Calculated properties

We ran PET-OMat-S (machine-learned potential) on rhombohedral Sb2 Se2 Sn1 Te2 [R-3m] and found that its cell volume per atom is 29.0 Å³/atom.

We ran PBE+D3(BJ) on monoclinic In1 S1 [C2/m] (ε_biax = +0.5% in the (001) plane) and found that its longest In–X distance (X = first-shell neighbor) is 2.785 Å and its relative change in the (001) interplanar spacing is -1.057 %.

We ran GFN1-xTB (tight binding) on rhombohedral Bi1 Te1 [R-3m] (remark: doubtful: it relaxed to a cell whose proportions differ from the given one's by over 8%) and found that its cell volume per atom is 28.6 Å³/atom. When Bi1 Te1 (P-3m1) is measured, the volume is 33.94 Å³/atom (diffraction).

We ran GGA-PBE on rhombohedral K1 Li1 Nb1 O6 Ta1 [R3] (remark: doubtful) and found that its hole effective mass (harmonic mean over directions) is 3.998 mₑ.

When cubic Ti1 Zr1 [Pm-3m] (under 15 GPa pressure) is calculated with PET-OMat-S (machine-learned potential), the cell volume per atom is 17.5 Å³/atom.

We ran r²SCAN on tetragonal Hf1 O6 Pb2 Ti1 [I4mm] (under 7.5 GPa pressure) and found that its softest optical mode frequency at q = 0 (negative if unstable) is -72.12 cm-1, its average high-frequency dielectric constant is 6.288, its orientationally averaged refractive index in the long-wavelength limit is 2.507 and its optical anisotropy Δn (ne − no) is -0.038.

We ran GGA-PBEsol on rhombohedral Al2 N1 P1 [R3m] (uniaxial strain ε = +1% along [1-100]) and found that its softest optical mode frequency at q = 0 (negative if unstable) is 146.4 cm-1.

When tetragonal Lu2 N1 P1 [P4/mmm] is calculated with GGA-PBE, the cell volume per atom is 17.5 Å³/atom.

We ran GGA-PBEsol on tetragonal Al1 Ir1 Ru1 Ti1 [P4mm] (+2% strain along [110], no Poisson relaxation) and found that its energy difference ΔE with respect to the unstrained lattice is 5.871 meV/atom and its uniaxial stress σ (positive in tension) is 7.517 GPa.

When cubic Co4 Nb1 Ta1 [F-43m] is calculated with GGA-PBEsol, the net magnetic moment μ is 0.12 μB/atom.

We ran GGA-PBE on rhombohedral C2 Ge1 Si1 [R3m] and found that its formation energy from the elements is 0.30 eV atom⁻¹.

When monoclinic Se1 Te7 W4 [Pm] (ε_biax = +1.5% in the (001) plane) is calculated with PBE+D3(BJ), the density of electronic states g(E) within roughly 0.4 eV on either side of the Fermi level is 0.306 states/eV per atom, the energy difference ΔE with respect to the unstrained lattice is 5.569 meV/atom and the half-trace of the in-plane stress tensor (compression negative) is 2.437 GPa.

When TiMoCN [P3m1] is calculated with r²SCAN, the formation energy from the elements is -0.69 eV atom⁻¹.

When β-tin-type InSb [I-4m2] is calculated with PET-OMAD-S (machine-learned potential), the cell volume per atom is 26.7 Å³/atom. When InSb (F-43m) is measured, the volume is 34.12 Å³/atom (diffraction).

When cubic Au7 Ni1 [Fm-3m] is calculated with PET-OMat-S (machine-learned potential) (remark: without LO-TO splitting), the top zone-centre optical mode is 159 cm-1.

When orthorhombic Au1 Cl3 Cs1 Cu1 [Ama2] is calculated with r²SCAN, the cell volume per atom is 28.9 Å³/atom.

When orthorhombic C2 Nb1 Si2 Ti1 Zr2 [Pmm2] (ε_biax = -0.8% in the (010) plane) is calculated with GGA-PBE, the calculated band-gap energy is 0.00 eV.

When a two-dimensional crystal of Hg1 I4 Zn1 is calculated with HSE06@PBE, the ionization potential (IP) is 6.46 eV.

When rhombohedral In1 Sc1 Se2 Te1 [R3m] is calculated with PBE+D3(BJ), the formation energy from the elements is -0.94 eV atom⁻¹.

We ran LDA on Li2CO3 [C2/m] and found that its cell volume per atom is 8.2 Å³/atom. Experiment gives Li2CO3 (C2/c) a volume of 9.74 Å³/atom (diffraction).

We ran rev-vdW-DF2 on monoclinic Nb1 S4 Sc1 [P2/m] (ε_biax = +0.75% in the (100) plane) and found that its cell volume per atom is 20.8 Å³/atom.

When hexagonal Ga1 In1 O6 Sc2 [P-6m2] is calculated with GW (G0W0@PBE), the calculated lowest direct bandgap is 3.737 eV.

When orthorhombic Co2 Pt1 Si6 [Immm] (ε_biax = -1.5% in the (100) plane) is calculated with GGA-PBEsol, the density of electronic states g(E) within roughly 0.2 eV on either side of the Fermi level is 0.284 states/eV per atom, the energy difference ΔE with respect to the unstrained lattice is 5.860 meV/atom and the half-trace of the in-plane stress tensor (compression negative) is -4.560 GPa.

We ran GGA-PBE on Li2OsFeN6 [R-3] and found that its lattice parameter along the a axis is 5.182 Å, its lattice constant c is 12.42 Å, its ρ is 5.933 g cm⁻³, its ⟨dNN⟩ is 1.913 Å, its d_min(Os–first shell) is 1.940 Å and its longest Os–X distance (X = first-shell neighbor) is 1.940 Å.

When monoclinic O8 Ta3 V1 [P2/m] (ε_biax = +2% in the (001) plane) is calculated with HSEsol, the highest spin magnetic moment among all atomic sites is 2.247 μB.

We ran PBE+D3(BJ) on monoclinic Bi1 Se2 Te2 V1 [P2/m] and found that its ρ is 7.092 g cm⁻³, its ⟨dNN⟩ is 2.628 Å, its lattice parameter along the a axis is 5.825 Å, its b is 3.733 Å, its lattice constant c is 7.251 Å and its conventional-cell β is 91.59 deg.

When monoclinic Bi1 Fe2 O6 Sb1 [Cm] (ε_biax = +2% in the (100) plane) is calculated with LDA, the density of electronic states g(E) within roughly 0.2 eV on either side of the Fermi level is 0.117 states/eV per atom, the degree of spin polarisation around EF is -10.57 % and the highest spin magnetic moment among all atomic sites is 3.483 μB.

When tetragonal Hf1 O6 Ru1 Sn2 [P4/mmm] (under 16 GPa pressure) is calculated with revPBE, the density of electronic states g(E) within roughly 0.2 eV on either side of the Fermi level is 0.356 states/eV per atom, the degree of spin polarisation around EF is 9.23 % and the highest spin magnetic moment among all atomic sites is 0.579 μB.

When trigonal C1 Nb3 O2 [P-3m1] is calculated with MACE-MPA-0 (machine-learned potential), the softest optical mode frequency at q = 0 (negative if unstable) is 68.48 cm-1.

When hexagonal Al1 N1 [P63/mmc] (starting prototype: NiAs) is calculated with rSCAN, the formation energy from the elements is -1.29 eV atom⁻¹. Experiment gives Al1 N1 (hexagonal, P63mc) a formation enthalpy of -318.6 kJ/mol.

We ran GGA-PBE on rhombohedral Bi1 Cd2 O6 Ta1 [R-3] (remark: without LO-TO splitting) and found that its top zone-centre optical mode is 712 cm-1.

We ran PBE+D3(BJ) on trigonal Mo1 Re1 S2 Te2 [P3m1] (uniaxial strain ε = +1.6% along [0001]) and found that its cell volume per atom is 20.3 Å³/atom.